{"formula": "monoclinic Fe₂Pd₂Ni₃", "sg": "C2/m, #12", "xc": "PET-OMat-S (machine-learned potential)", "average volume per atom [A^3/atom]": 12.0}
{"formula": "H-type lanthanum disilicate", "case": "uniaxially strained by -1.5% along [010]", "xc": "r²SCAN", "unit-cell parameter a [angstrom]": 6.834, "b [angstrom]": 6.772, "lattice parameter c [angstrom]": 12.55, "ρ [g/cm³]": 5.145, "average nearest-neighbor distance ⟨d_NN⟩ [angstrom]": 1.763, "shortest Si nearest-neighbour distance [angstrom]": 1.598, "experimental value": "La2Si2O7 (P-1): a = 6.811, b = 6.866, c = 12.502 Å (single crystal, single-crystal diffraction, on the paper's own axes); unstrained La2Si2O7 (type G (pseudo-orthorhombic, P21/n), P21/c): density = 4.61 g/cm³ (powder, 293 K, pycnometer)"}